compound, space group, method, result, experiment
RbHBrF, Ima2, r²SCAN, ρ_calc 3.10 g/cm³; formation energy with respect to competing phases 17 meV atom⁻¹; energy of cohesion 3.13 eV atom⁻¹, -
potassium lanthanum sulfide KLaS2, R-3m, GGA-PBE, ρ_calc 3.41 g/cm³; formation energy with respect to competing phases -147 meV atom⁻¹; energy of cohesion 4.74 eV atom⁻¹, -
TiS2, Pnma, GGA-PBE, ρ_calc 3.45 g/cm³; formation energy with respect to competing phases 119 meV atom⁻¹; energy of cohesion 4.98 eV atom⁻¹, "TiS2 (P-3m1): density = 3.21 g/cm³ (polycrystal), cohesive energy = 4.94 eV per atom (heats of formation)"
BaAg2GeS4, I222, r²SCAN, ρ_calc 4.81 g/cm³; formation energy with respect to competing phases -35 meV atom⁻¹; energy of cohesion 3.87 eV atom⁻¹, "BaAg2GeS4 (tetragonal, I-42m): density = 4.93 g/cm³ (calculated from X-ray cell)"
CrSO4F, C2/c, r2SCAN+U, ρ_calc 3.35 g/cm³, -
HgIn2Te4, I-42m, r2SCAN+rVV10, ρ_calc 6.38 g/cm³; formation energy with respect to competing phases -16 meV atom⁻¹; energy of cohesion 2.67 eV atom⁻¹, "HgIn2Te4 (tetragonal, chalcopyrite type, I-4): density = 6.595 g/cm³ (calculated from lattice parameters)"
mercury scandium selenide HgSc2Se4, Fd-3m, r2SCAN+rVV10, ρ_calc 5.66 g/cm³; formation energy with respect to competing phases 11 meV atom⁻¹; energy of cohesion 4.33 eV atom⁻¹, -
TaTeSe, Cm, rev-vdW-DF2, ρ_calc 8.74 g/cm³; formation energy with respect to competing phases 21 meV atom⁻¹; DOS at EF 0.84 per eV per atom, -
strontium platinum fluoride SrPtF6, R-3m, r²SCAN, ρ_calc 6.19 g/cm³; energy of cohesion 4.22 eV atom⁻¹, -
cesium sodium oxide CsNaO, P4/nmm, r²SCAN, ρ_calc 4.45 g/cm³; formation energy with respect to competing phases 12 meV atom⁻¹; energy of cohesion 2.76 eV atom⁻¹, -
cobalt nickel boride Co2NiB, Pnma, r²SCAN, ρ_calc 8.40 g/cm³; formation energy with respect to competing phases 41 meV atom⁻¹; energy of cohesion 5.21 eV atom⁻¹; DOS at EF 0.81 per eV per atom, -
Ta2TcRu intermetallic, Fm-3m, r²SCAN, ρ_calc 14.75 g/cm³; energy of cohesion 7.59 eV atom⁻¹; DOS at EF 0.68 per eV per atom, -
Janus SnSeS, P3m1, r2SCAN+rVV10, ρ_calc 5.15 g/cm³; formation energy with respect to competing phases 14 meV atom⁻¹; energy of cohesion 3.55 eV atom⁻¹, -
calcium beryllium silicide Ca2BeSi2, Cmcm, r²SCAN, ρ_calc 2.30 g/cm³; formation energy with respect to competing phases 20 meV atom⁻¹; energy of cohesion 3.93 eV atom⁻¹; DOS at EF 0.17 per eV per atom, -
Gd2S3-type Sc2O3, Pnma, r²SCAN, ρ_calc 4.44 g/cm³; formation energy with respect to competing phases 151 meV atom⁻¹; energy of cohesion 7.02 eV atom⁻¹, "Sc2O3 (Ia-3): cohesive energy = 7.03 eV per atom (with the zero-point motion left in, extrapolated to 0 K, from enthalpies of formation and atomisation); Sc2O3 (cubic, Ia-3): density = 3.85 g/cm³"
BiLaO2Te, Pnma, r2SCAN+rVV10, ρ_calc 8.04 g/cm³; energy of cohesion 5.17 eV atom⁻¹, -